DFT results

## diamond (C), (110) surface plane, 6.3-Å-thick slab passivated with hydrogen
HSE06@PBE results
calculated smallest direct gap: 3.014 eV
observed: bulk C (diamond, Fd-3m): smallest direct gap = 7.4 eV (298 K)

## tetragonal Co₂Fe₃Pd (P4/mmm)
LDA (VWN) results
density of states within about 0.4 eV of the Fermi level: 0.876 states/eV per atom
spin polarisation near the Fermi level: -55.31 %
largest spin moment on one atom: 2.821 μB

## tetragonal Ba₂O₆PbZr (P4/mmm)
HSE06@PBE results
calculated band gap: 1.60 eV

## vacancy-ordered double perovskite Rb2PdCl6 (Fm-3m), (111) surface, 5.7 Å film
SCAN results
ionization energy: 7.07 eV

## 2H-CuGaO₂, neutral gallium vacancy defect, supercell size: 32 atoms
DFT (PBEsol) results
calculated widest gap near the Fermi level: 1.120 eV
calculated gap between filled and empty levels: 0.000 eV
observed: undoped CuGaO2 (Pna21): band gap = 1.47 eV (powder, diffuse reflectance absorption edge)

## orthorhombic AlIn₂N₅Y₂ (Imm2)
DFT-LDA results
remark: doubtful
hole mass (harmonic mean over directions): 0.542 m_e

## rock-salt RbF (Fm-3m), (001) surface, 11.2 Å film
DFT (PBEsol) results
surface energy: 0.16 J/m2

## O₃PdSe, neutral selenium vacancy defect in a sheet, supercell size: 20 atoms
DFT-LDA results
remark: doubtful: the moment doesn't fit the electron count, so bands are partly filled on this k-mesh
calculated widest gap near the Fermi level: 0.561 eV
calculated gap between filled and empty levels: 0.000 eV

## rhombohedral Cl₆Na₃Y(112̄0) surface (R3̄), 3.5 Å slab
DFT (PBEsol) results
electron affinity: 2.18 eV

## rhombohedral AsIn₅Sb₄ (R3m), substitutional tellurium impurity at the antimony site (site 3 of 4), with 8.33% tellurium
DFT (PBE) results
density of states within about 0.4 eV of the Fermi level: 0.118 states/eV per atom

## In5As4Sb (R3m), (11-20) surface, 4.4 Å film
PET-OMAD-S+D3(BJ) (machine-learned potential) results
surface energy: 0.65 J/m2

## cubic Li₃Na₅O₄ (P4̄3m)
DFT (PBEsol) results
remark: doubtful: the cell and its end members may not have kept one structure
energy of mixing from Li2O and Na2O in the Fm-3m structure: 102.0 meV/atom